Computed values

At the GGA-PBEsol level, orthorhombic NbNiSi3 (Cmmm) (remark: without LO-TO splitting) shows a highest Γ-point phonon frequency of 540 cm-1. At the WC level, tetragonal cesium tin bromide (P4/mbm) (+3% (001) biaxial strain) shows a calculated direct band gap of 0.649 eV. At the TASK level, Mg4Cd4S7Se (P3m1) shows a hole effective mass (harmonic mean over directions) of 0.737 mₑ. At the GGA-PBEsol level, tetragonal ordered CoGa0.8Al0.2 (P4/mmm) shows a lowest q = 0 optical phonon frequency ν_opt (minus sign if imaginary) of 84.72 cm-1. At the HISS level, CsVCl6 (F-43m) shows an average volume per atom of 34 Å³ per atom. At the r²SCAN+D4 level, monoclinic C6H16ClIN2Zn (C2/c) (at p = 3 GPa) shows an average volume per atom of 9 Å³ per atom. When C6H16ClIN2Zn (C2/c) at ambient pressure is measured, the volume is 10.90 Å³/atom (100 K, diffraction). At the DFT-LDA level, tetragonal Y2Co2In (P4/mbm) (remark: doubtful) shows a total magnetic moment per atom of 0.1 μB/atom. According to GGA-PBEsol, trigonal Ta2TiSi3C6 (P3m1) (+3% (11-20) biaxial strain) has an E(ε) − E(0) of 26.98 meV atom⁻¹ and a mean in-plane stress σ∥ (positive = tensile) of 11.86 GPa.